Calculated properties

| crystal | space group | system | functional | remark | result | experiment |
|---|---|---|---|---|---|---|
| Sc3Pd2Al3Si | P-62m | (10-10) surface, 6.1 Å film | r2SCAN+SOC | - | calculated band gap 0.0 eV | - |
| BaYMnS4 | P2_1/m | Ca_Ba, 1 in 4 | PBEsol | - | DOS within ~0.4 eV of EF 0.265 states/eV per atom; spin polarization around the Fermi energy 92.07 %; total magnetization of the cell 16 μB; maximum local spin moment 3.179 μB | - |
| Cd4Hg3Se3Te4 | Cm | - | r2SCAN | - | a 7.827 angstrom; unit-cell edge length b 4.519 angstrom; c lattice constant 25.91 angstrom | - |
| Ni8In2Bi | P4/mmm | neutral Ni_In, 44-atom cell | BEEF-vdW | - | DOS within ~0.4 eV of EF 1.041 states/eV per atom; spin polarization around the Fermi energy -17.21 %; total magnetization of the cell 4.197 μB; maximum local spin moment 0.598 μB | - |
| (100) Ca2Pd2Ag surface | Immm | 8.9 Å film | r2SCAN | - | mean NN distance 2.768 angstrom; vertical distance between the film's topmost and bottommost nuclei 6.933 angstrom; shortest interatomic distance d_min 2.648 angstrom | - |
| InHf3Zr2N4 | Cm | - | r2SCAN | - | DOS within ~0.4 eV of EF 0.435 states/eV per atom; E_mix (ref. InHf5N4 and InZr5N4, both C2/m) -9.804 meV/atom | - |
| Fr2AlSb2 | C2/c | Pb substituting for Al, 1 in 6 | HSE06 | doubtful: the average over energy may be far from the value at the Fermi level itself, and can even change the other way | DOS within ~0.4 eV of EF 0.665 states/eV per atom | - |
| arsenic monosulfide | P2_12_12_1 | Cl_S (site 1 of 2), 1 in 16 | r2SCAN+D3(BJ) | - | mean dopant–neighbour distance over the 2 closest atoms 2.777 angstrom; change in average atomic volume 0.672 % | - |
| Ca3Ga2Ge4 | C2/m | - | r2SCAN | - | DOS within ~0.4 eV of EF 0.155 states/eV per atom | - |
| (10-10) MgAu2Ga surface | P6_3/mmc | 3.8 Å film | LDA | - | work function 4.4 eV | - |
| Rb2PtH6 | Fm-3m | Cs_Rb, 1 in 16 | DSH | - | calculated widest band gap in the vicinity of the Fermi level 6.679 eV; calculated electronic gap between occupied and empty levels 6.679 eV | - |
| UCoP2 | P4/nmm | (100) surface, 3.6 Å film | r2SCAN | - | total magnetic moment per atom 0.6 Bohr magnetons per atom | - |
| ordered In0.5Ga0.5P | P1 | - | HSE06 | - | calculated widest band gap in the vicinity of the Fermi level 1.927 eV; calculated electronic gap between occupied and empty levels 1.927 eV | In0.5Ga0.5P (alloy, F-43m): band gap 1.9 eV (295 K) |
| Ca2CoC2N2 | Ibam | - | r2SCAN | - | DOS within ~0.4 eV of EF 0.278 states/eV per atom | - |
| (11-20) FrCrSe2 surface | R-3m | 3.9 Å film | HSE06 | doubtful | work function 3.6 eV | - |
| YSc3Sb4 | Cmmm | Ca_Sc (site 1 of 2), 1 in 12 | PBEsol | - | DOS within ~0.4 eV of EF 0.212 states/eV per atom | - |